First-principles data

We ran PET-OMat-S (machine-learned potential) on a free-standing 2D crystal of ordered Mo0.5W0.5Te2 and found that its alloy formation energy referenced to the corresponding MoTe2 and WTe2 sheets is -1.101 meV atom⁻¹.
When the (11-20) face of PbSnBi2 (P3m1, no. 156) (10.1 Å film) is calculated with PBE, the mean distance to the closest neighbouring atom is 3.116 angstrom, the slab thickness between the outermost nuclei is 7.780 angstrom and the min. internuclear distance is 3.071 angstrom.
We ran PBE+D3(BJ) on a neutral Se-site vacancy (VSe) in HfSSe (P-3m1, no. 164) (24-atom cell, from the pure elements) (remark: doubtful) and found that its energy of formation is 3.65 eV.
When Nb substituting for Mo (NbMo) in ReMoO6 (P4mm, no. 99) (1 in 4) is calculated with PBEsol, the DOS near E_F (about ±0.4 eV) is 0.155 states/eV per atom.
We ran PBEsol on the (100) face of CaPd2Si2 (I4/mmm, no. 139) (4.2 Å film) and found that its mean distance to the closest neighbouring atom is 2.486 angstrom, its slab thickness between the outermost nuclei is 2.249 angstrom and its min. internuclear distance is 2.374 angstrom.
When Pd substituting for Ru (PdRu) (next to 6 Pt and 6 Ru) in Ru2Pt (R32, no. 155) (1 in 16) is calculated with MACE-MPA-0 (machine-learned potential), the substitution energy is 0.53 eV.
When Bi substituting for Ti (site 2 of 2) in HfTi2VO8 (Cmm2) (1 in 4) is calculated with r2SCAN (remark: doubtful), the substitution energy is 6.66 eV.
When AlGaV2Se8 (C2) is calculated with r2SCAN, the computed band-gap energy is 0.37 eV.
When TaCr2 (P6_3/mmc, no. 194) is calculated with r2SCAN, the ΔE_f is 0.07 eV per atom. In experiments on TaCr2 (cubic, Fd-3m), the formation enthalpy is -27 kJ/mol (298 K).
When a (110) film of GaP (about 12 Å thick) is calculated with PBE, the a-axis lattice constant is 3.892 angstrom, the unit cell dimension b is 5.504 angstrom, the mean distance to the closest neighbouring atom is 2.362 angstrom and the distance between the outermost atomic planes is 10.15 angstrom.
We ran rev-vdW-DF2 on the (010) face of ordered GaP0.8As0.2 (Cm, no. 8) (3.9 Å film) and found that its conduction band minimum below the vacuum level is 3.74 eV.
We ran PBEsol+D3(BJ) on NaMgF3 (Cmcm) (remark: doubtful: it includes the strain energy of another functional's geometry) and found that its ΔE_f is -3.25 eV per atom. Experimentally, NaMgF3 (Pnma) has a formation enthalpy of -1716 kJ/mol (298 K).